When 3C-SiC (F-43m) (pH: 7) is calculated with a Pourbaix diagram (r2SCAN, with tabulated energies of ions and oxides), the driving force to decompose in water at pH 7 and 1.23 V is 6.40 eV per atom, the share of its atoms other than O and H that dissolve or leave as gas at pH 7 and 1.23 V is 100 % and the volume of the solids with oxygen that it turns into at pH 7 and 1.23 V, over its own is 0.0.
We ran a Pourbaix diagram (r2SCAN, with tabulated energies of ions and oxides) on CaPdP (P-6m2) (pH: 7) and found that its driving force to decompose in water at pH 7 and 1.23 V is 4.68 eV per atom, its share of its atoms other than O and H that dissolve or leave as gas at pH 7 and 1.23 V is 67 % and its volume of the solids with oxygen that it turns into at pH 7 and 1.23 V, over its own is 0.4.